First-principles data

pyrochlore Pb2Ta2O7 (Fd-3m), at 6 GPa; hybrid DFT (HSE06); computed energy band gap: 2.5 eV
monoclinic TaTiPd2Si4 (Pm), at p = 5 GPa; DFT (PBEsol); computed energy band gap: 0.0 eV
Sn2ZrTiO6 (P4mm), at 8 GPa; hybrid DFT (HSE06) (remark: doubtful: the step to a band edge, which was taken from another method's bands, may not hold here); computed energy band gap: 2.7 eV
tetragonal SrMgTe2 (P4/mmm); DFT (PBEsol) (remark: doubtful: the gap is so narrow that the bands may be crossed or inverted); computed energy band gap: 0.0 eV
ZrSi4C5 (I-4); HSE06@PBE; computed energy band gap: 2.6 eV
rhombohedral CuScO2; DFT-LDA; computed energy band gap: 2.2 eV [measured: optical gap 3.88 eV (3-layer polytype, powder, UV-vis absorption spectra)]
InGaN2 (R3m); revPBE (remark: doubtful: the gap is so narrow that the bands may be crossed or inverted); computed energy band gap: 0.1 eV [measured: In0.5Ga0.5N (alloy, wurtzite, P63mc): band gap 1.75 eV (film, 295 K, optical absorption)]
orthorhombic HfGeO4 (Cmmm); DFT-LDA; computed energy band gap: 1.6 eV
trigonal In2AlN3 (P-3m1), at p = 8 GPa; GW (G₀W₀@PBE); computed energy band gap: 2.0 eV
pyrochlore La2Ti2O7 (Fd-3m); HSEsol; computed energy band gap: 4.4 eV [measured: La2Ti2O7 (monoclinic perovskite, P21): band gap 3.8 eV]
hexagonal CdGeSe2 (P-6m2); rVV10; computed energy band gap: 0.0 eV
orthorhombic TiSi2O6 (C222), keeping the SnSi2O6 lattice; HSE03; computed energy band gap: 5.5 eV